With GGA-PBEsol, we obtain for Sr2BiTaO6 (space group R-3) (remark: without LO-TO splitting) a top zone-centre optical mode of 756 cm⁻¹.
Calculations on B20 cobalt monosilicide (space group P213) (+4.5% shear strain between [001] and [110]) with GFN1-xTB (tight binding) (remark: without LO-TO splitting) yield a top zone-centre optical mode of 422 cm⁻¹. As measured, unstrained CoSi (B20 cubic, P213) has a highest zone-centre phonon of 423.4 cm⁻¹ (single crystal, 40 K, inelastic neutron scattering).
With MACE-MPA-0 (machine-learned potential), we obtain for KFe2Hg9 (space group P6/mmm) (remark: without LO-TO splitting) a top zone-centre optical mode of 188 cm⁻¹.
With GGA-PBE, we obtain for rhombohedral Sb (space group R-3m) (+2% biaxial strain in the (0001) plane) (remark: without LO-TO splitting) a top zone-centre optical mode of 137 cm⁻¹. Measurements on unstrained Sb (R-3m) find a highest zone-centre phonon of 155.8 cm⁻¹ (single crystal, 7 K, femtosecond pump-probe reflectivity).
With PET-MAD-S 1.6 (machine-learned potential), we obtain for KCuPbN2 (space group P-4m2) (remark: without LO-TO splitting) a top zone-centre optical mode of 384 cm⁻¹.
Calculations on C3Si (space group P3m1) with GGA-PBEsol (remark: without LO-TO splitting) yield a top zone-centre optical mode of 1107 cm⁻¹.
With DFT-LDA, we obtain for Zn5HgS6 (space group P3m1) (remark: without LO-TO splitting) a top zone-centre optical mode of 354 cm⁻¹.
With rVV10, we obtain for WMoSTe3 (space group P3m1) (+2.4% uniaxial strain along [1-100], other dimensions held) (remark: without LO-TO splitting) a top zone-centre optical mode of 363 cm⁻¹.
With PET-MAD-S 1.6 (machine-learned potential), we obtain for CuTlAl (space group Fmmm) (remark: doubtful: it relaxed to a cell whose proportions differ from the given one's by over 8%; without LO-TO splitting) a top zone-centre optical mode of 412 cm⁻¹.
Calculations on FeSi-type ruthenium monosilicide (+1.5% biaxial strain in the (001) plane) with r2SCAN meta-GGA (remark: without LO-TO splitting) yield a top zone-centre optical mode of 441 cm⁻¹.
With SevenNet-0 (machine-learned potential), we obtain for Ba3Al2HfO8 (space group Cm) (remark: without LO-TO splitting) a top zone-centre optical mode of 732 cm⁻¹.
Calculations on rock-salt hafnium(III) nitride (space group Fm-3m) with PET-MAD-S 1.6 (machine-learned potential) (remark: without LO-TO splitting) yield a top zone-centre optical mode of 493 cm⁻¹.